First-principles data

W$_2$MoTe$_6$, two-dimensional structure
functional: HSE06@PBE
E$_{vac}$ − E$_{VBM}$: 4.84 eV

monoclinic NbTe2 [C2/m]
functional: r²SCAN+D3(BJ)+SOC
calculated band gap E$_g$: 0.00 eV
measured: band gap 0 eV (a metal, no gap)

Pb$_2$SnS$_2$Se [Imm2], +2% uniaxial strain along [100]
functional: DFT-PBEsol
strain energy E$_s$: 1.852 meV atom⁻¹
uniaxial stress (+ tensile, − compressive): 1.219 GPa

ordered W$_{0.5}$Mo$_{0.5}$N [Pmm2]
functional: PET-OMAD-S (machine-learned potential)
bulk modulus: 342 GPa